| formula | symmetry | system | theory | remark | theoretical band gap [eV] | experiment |
|---|---|---|---|---|---|---|
| TaZrSr$_2$O$_6$ | Fm-3m | -1.5% [110] uniaxial strain | hybrid DFT (HSE06) | - | 0.00 | - |
| CuInGe2O6 | R3 | on the lattice of CuInSn2O6 | hybrid DFT (HSE06) | - | 0.00 | - |
| C$_8$H$_6$N$_2$S$_6$ | P2$_1$/c | - | DSH | - | 1.68 | - |
| PbPdI$_6$ | R-3m | - | HSEsol | - | 0.00 | - |
| SnPbO$_3$ | I4/mcm | - | DD-PBE0 | - | 2.96 | SnPbO3 (Fd-3m): band gap = 2.8 eV (powder, UV-vis diffuse reflectance) |
| ZnGa2SeTe3 | P1 | P1 order with 50% unlike pairs | DFT (PBEsol) | - | 0.94 | - |
| Ga$_3$Al$_3$Mn$_2$ | C222 | biaxial ε$_∥$ = -2.4%, (001) plane | hybrid DFT (HSE06) | - | 0.00 | - |
| VBO$_3$ | R-3 | - | DFT (r2SCAN) | not the ground state; doubtful | 1.03 | - |
| Cs2InSb | P21/m | -1% uniaxial strain along [010] | RS-DDH | - | 0.96 | - |
| MoSe$_2$ | P4$_2$/mnm | - | hybrid DFT (HSE06) | - | 0.00 | MoSe2 (2H, P63/mmc): band gap = 1.1 eV (bulk, indirect) |
| Pt$_7$Ge$_4$ | Imm2 | using the Ni$_7$Ge$_4$ cell parameters | DFT (r2SCAN) | - | 0.00 | - |
| RhTi | P4/mmm | biaxial ε$_∥$ = -1%, (001) plane | DFT (r2SCAN) | - | 0.00 | unstrained RhTi (phase not stated): band gap = 0 eV (a metal, no gap) |
| C$_4$Cl$_4$S$_3$ | P-1 | pressurized to 1 GPa | r2SCAN+D3(BJ) | - | 1.87 | - |
| LiNbRuGe | F-43m | - | r2SCANh | - | 1.07 | - |
| TaNb3AsP3 | Cm | -3% biaxial strain in the (001) plane | DFT (PBEsol) | - | 0.00 | - |
| Sc$_2$Bi$_2$O | P4/mmm | pressurized to 8 GPa | hybrid DFT (HSE06) | - | 0.00 | - |
| Ag2SiS3 | P21/c | +3% uniaxial strain along [010], other dimensions held | rMS-RPBEl | - | 1.68 | - |
| IrPd$_4$RuSi$_3$ | Amm2 | - | HISS | - | 0.00 | - |
| NiRu$_3$ | Pmm2 | - | DFT (PBEsol) | - | 0.00 | - |
| Ga$_4$ZnLiCo$_6$ | I4/mmm | (100)-plane biaxial strain: +1%, cell clamped out of plane | SG4 | - | 0.00 | - |
| Cu$_4$AuHf | F-43m | - | hybrid DFT (HSE06) | - | 0.00 | - |
| CrV$_4$Ti | F-43m | - | OFR2 | - | 0.00 | - |
| NOClF$_4$ | I4cm | pressurized to 1 GPa | AK13 | - | 2.13 | - |
| BiCuRb$_2$Cs$_3$Sb | R3m | pressurized to 4 GPa | DFT (r2SCAN) | - | 1.38 | - |